DFT results

Q: What does PET-OMAD-S (machine-learned potential) give for rock-salt SrS (Fm-3m)?
A: The volume is 27 Å³ per atom.
As measured, SrS (Fm-3m) has a volume of 27.26 Å³/atom (diffraction).

Task: estimate the rev-vdW-DF2 result for Ge$_{3}$S$_{3}$SeTe$_{2}$ (P31m, trigonal) (same cell size and shape as Hf$_{3}$S$_{3}$SeTe$_{2}$).
Answer: N(E) within ~0.2 eV of E$_{F}$ 0.655 states/eV per atom

Task: estimate the HSE06+D3 result for PNO$_{2}$F$_{6}$ (C2/m, monoclinic) (P = 2 GPa).
Answer: computed lowest direct bandgap 5.950 eV

Q: What does HSE06 give for ordered Cd$_{0.75}$Hg$_{0.25}$Te (R3m, rhombohedral) ([1$\bar{1}$00] axis strained uniaxially by +0.75%)?
A: The average transverse strain is -0.242 %.

Task: estimate the PET-OMAD-S (machine-learned potential) result for RuRh$_{7}$ (Fm$\bar{3}$m, cubic).
Answer: minimum optical phonon frequency ω$_{min}$ at the Γ point (imaginary modes negative) 133.2 1/cm

Task: estimate the BEEF-vdW result for CuHg2InSe4 (I-4) (remark: without LO-TO splitting).
Answer: highest phonon wavenumber at q = 0 (without LO–TO splitting) 191 1/cm

Task: estimate the r2SCAN+D4 result for ordered Ca$_{2}$NCl$_{0.5}$I$_{0.5}$ (R$\bar{3}$m, rhombohedral) ((11$\bar{2}$0) plane strained biaxially by +2.4%, remaining dimensions unchanged).
Answer: computed E$_{gap}$ 2.7 eV

Task: estimate the r2SCAN result for ordered In$_{0.875}$Al$_{0.125}$P (R3m, rhombohedral).
Answer: conduction-band effective mass 0.09 mₑ

Q: What does WC give for LaAl4 (I4/mmm) (on the lattice of SrAl4)?
A: The N(E) within ~0.2 eV of E$_{F}$ is 0.543 states/eV per atom.

Q: What does PBEsol give for ordered Ga$_{0.25}$Al$_{0.75}$As$_{0.25}$Sb$_{0.75}$ (P3m1, trigonal) ([0001] axis strained uniaxially by +1.2%)?
A: The computed E$_{gap}$ is 0.0 eV.

Q: What does rSCAN give for YLuV$_{2}$Se$_{8}$ (I$\bar{4}$, tetragonal)?
A: The reciprocal of the direction-averaged inverse hole effective mass is 1.126 mₑ.

Task: estimate the WC result for MgRhNiIn (F$\bar{4}$3m, cubic).
Answer: minimum optical phonon frequency ω$_{min}$ at the Γ point (imaginary modes negative) 141.0 1/cm